Formula  Space group  Case  experimental value  Method  Remark  Result
tetragonal Ga3P2Sb  I-4m2, #119  -  Ga3P2Sb (alloy, F-43m): band gap = 1.7 eV (film, spectroscopic ellipsometry)  PBE+SOC  -  computed band gap 0.38 eV
In3Ga2AlP6  Cm  -  -  DFT (r2SCAN)  -  density 4.211 g/cm³; mean distance to the nearest neighbour 2.424 Å; lattice constant a 17.54 Å; lattice constant b 4.008 Å; lattice constant c 8.030 Å; β of the conventional cell 103.3 °
tetragonal RuNi  P4/mmm, #123  -  -  DFT-PBE  -  volume 12.5 Å³/atom
tetragonal AgZn  P4/mmm, #123  +1.5% shear strain between [110] and [001]  -  DFT-PBEsol  -  density of states within about 0.2 eV of the Fermi level 0.242 states/eV per atom; mean Fermi velocity 14.33 10⁵ m/s; energy relative to the unstrained cell 0.479 meV/atom; shear stress 0.894 GPa
hexagonal HfSeTe  P-6m2, #187  -  -  PBE+D3(BJ)  -  volume 26.4 Å³/atom
Nd2ZnO4  I4/mmm  -  -  DFT-PBE  -  volume 13.4 Å³/atom
W2Mo2S7Se  Pm  -2% uniaxial strain along [010]  -  GLLB-SC  -  computed band gap 1.26 eV
cubic Cs2LiInCl6  Fm-3m, #225  -  Cs2LiInCl6 (R-3m): volume = 28.02 Å³/atom (diffraction)  DFT-PBE  -  volume 28.8 Å³/atom
rhombohedral PdAgAl4  R-3m, #166  at 7.5 GPa  -  PET-MAD-S 1.6 (machine-learned potential)  -  volume 16.8 Å³/atom
CdBr2  -  sheet  -  r2SCAN+rVV10  -  electron affinity 3.64 eV
AlSb  -  sheet, +0.75% uniaxial strain in its plane, at right angles to a shortest lattice vector  -  LDA (VWN)  -  computed band gap 0.00 eV
trigonal TiCoNiSi6  P3m1, #156  +2% uniaxial strain along [1-100]  -  AM05  -  volume 14.0 Å³/atom
indium(II) telluride  -  two-dimensional (2D) nanosheet  -  DFT-PBEsol  -  ionization potential 5.47 eV
monoclinic Cd2As3I  C2/c, #15  +1.5% biaxial strain in the (001) plane  -  DFT-PBE  -  electron effective mass 0.26 m_e
orthorhombic indium(II) sulfide  -  -  highest zone-centre phonon = 317.6 cm⁻¹ (single crystal, 300 K, Raman scattering)  WC  without LO-TO splitting  highest zone-center phonon 309 cm-1
rhombohedral hafnium zirconate  R-3m, #166  at 6 GPa  -  revTPSS  -  computed smallest direct gap 3.750 eV
monoclinic CoAu2Ag  C2/m, #12  -  -  PET-OMat-S (machine-learned potential)  -  formation energy 0.21 eV/atom
H2CdSnO4  Pm  -  -  MACE-MPA-0 (machine-learned potential)  -  volume 10.6 Å³/atom
Ba2TiSnO6  Fm-3m  at 8 GPa  -  PET-OMat-S (machine-learned potential)  without LO-TO splitting  highest zone-center phonon 768 cm-1
monoclinic Zn4Te3S  Cm, #8  +2% uniaxial strain along [010]  -  DFT-PBEsol  -  hole mass (harmonic mean over directions) 0.231 m_e; energy relative to the unstrained cell 1.996 meV/atom; uniaxial stress, positive in tension 1.295 GPa
GeIn2Te4  -  sheet, +0.75% biaxial strain in its plane  -  DFT-PBEsol  -  work function 5.21 eV
tetragonal Sr2NbTiO6  P4/mmm, #123  +3% biaxial strain in the (110) plane, other dimensions held  -  rev-vdW-DF2  doubtful: the k-mesh, or the interpolation on it, may be too coarse  density of states within about 0.2 eV of the Fermi level 0.208 states/eV per atom
chromium sulfur bromide  -  two-dimensional (2D) nanosheet, +2.4% uniaxial strain in its plane, at right angles to a shortest lattice vector  -  PET-OMat-S (machine-learned potential)  -  energy relative to the unstrained cell 4.590 meV/atom; uniaxial stress, positive in tension 2.083 N/m
CsBiF6  R-3  -  -  DFT (r2SCAN)  doubtful  hole mass (harmonic mean over directions) 8.915 m_e
NaMgAs  P4/nmm  -2.4% biaxial strain in the (001) plane  -  PBE+D3(BJ)  -  energy relative to the unstrained cell 6.772 meV/atom; mean in-plane stress, positive in tension -2.175 GPa
AgIn  Pm  -  -  DFT (LDA)  -  computed band gap 0.00 eV
Al3P2As  P3m1  -3.6% biaxial strain in the (0001) plane, other dimensions held  -  GFN1-xTB (tight binding)  -  energy relative to the unstrained cell 32.90 meV/atom; mean in-plane stress, positive in tension -7.457 GPa
CrInF5  Immm  -  -  DFT-PBEsol  -  density of states within about 0.2 eV of the Fermi level 0.156 states/eV per atom; spin polarisation near the Fermi level 99.96 %; largest spin moment on one atom 3.468 μB
Ag2TaNbO6  R3  -  -  optB86b-vdW  -  hole mass (harmonic mean over directions) 1.777 m_e
trigonal MoSSe  P3m1, #156  -  -  PBE+D3(BJ)  -  computed smallest direct gap 1.181 eV
rhombohedral GePb5C2  R3m, #160  -  -  DFT-PBE  doubtful: it includes the strain energy of another functional's geometry  formation energy 0.79 eV/atom
cubic aluminium phosphide  -  -  -  GFN1-xTB (tight binding)  -  energy relative to the wurtzite structure -4.78 meV/atom